Calculated properties

Calculations on Ba2GeBr6 in P31m with HSE06 yield a calculated lowest direct bandgap of 4.70 eV.
Calculations on Cs2GeSe4 in C2/m with HSE06 yield a calculated lowest direct bandgap of 2.66 eV.
With HSE06, we obtain for NaNH2 in Pmmn a calculated lowest direct bandgap of 3.64 eV.
With HSE06, we obtain for Rb2CuAuCl6 in I4/mmm a calculated lowest direct bandgap of 0.70 eV.
Experimentally, Mg2GeO4 (spinel, Fd-3m) has an optical gap of 5.1 eV (film, spectroscopic ellipsometry). Calculations on Mg2GeO4 in Imma with HSE06 yield a calculated lowest direct bandgap of 5.06 eV.
When CdIn2Se4 (I-4) is measured, the smallest direct gap is 1.49 eV (β, absorption edge). Calculations on defect chalcopyrite CdIn2Se4 in I-4 with HSE06 yield a calculated lowest direct bandgap of 1.86 eV.
Calculations on Hg2SO4 in P2/c with HSE06 yield a calculated lowest direct bandgap of 4.06 eV.
In experiments on InGaO3 (β-Ga2O3 type, C2/m), the band gap is 3.3 eV (approximate). With HSE06, we obtain for hexagonal InGaO3 in P63/mmc a calculated lowest direct bandgap of 3.58 eV.
Calculations on Sr(SCN)2 in C2/m with r2SCAN yield a calculated lowest direct bandgap of 3.81 eV.
Calculations on Ba4HgZnAs4 in I222 with HSE06 yield a calculated lowest direct bandgap of 1.17 eV.
With r2SCAN, we obtain for Li2BeSiS4 in I-4 a calculated lowest direct bandgap of 3.66 eV.
With HSE06, we obtain for GaTeBr in P3m1 a calculated lowest direct bandgap of 2.55 eV.
With HSE06, we obtain for Li2GeI4 in Pnma a calculated lowest direct bandgap of 2.48 eV and a calculated band gap in the presence of spin-orbit coupling of 2.37 eV.
With r2SCAN, we obtain for melilite-type Y2Be2SiO7 a calculated lowest direct bandgap of 5.93 eV.
With HSE06, we obtain for Ca4BiSbO in I4mm a calculated lowest direct bandgap of 1.82 eV.
With HSE06, we obtain for ordered Hg0.5Cd0.5S in Ibam a calculated lowest direct bandgap of 3.13 eV.
With HSE06, we obtain for LiCd2SbTe in R3m a calculated lowest direct bandgap of 0.45 eV.
With HSE06, we obtain for Y2ONF in P-3m1 a calculated lowest direct bandgap of 5.10 eV.
Calculations on LiBe3GaS5 in P1 with r2SCAN yield a calculated lowest direct bandgap of 4.06 eV.
Calculations on La4O5Te in I-4m2 with HSE06 yield a calculated lowest direct bandgap of 2.20 eV and a density of 6.22 g/cm3.
With HSE06, we obtain for LiTm2PS2 in P-3m1 (remark: 4f levels left out) a calculated lowest direct bandgap of 2.34 eV.
Experimentally, BaTeO3 (P21/m) has a smallest direct gap of 3.8 eV (powder, diffuse reflectance). With HSE06, we obtain for BaTeO3 in R3c a calculated lowest direct bandgap of 3.92 eV.
With HSE06, we obtain for KSnF3 in R3c a calculated lowest direct bandgap of 5.18 eV.
Calculations on YAlF6 in R-3 with HSE06 yield a calculated lowest direct bandgap of 9.87 eV.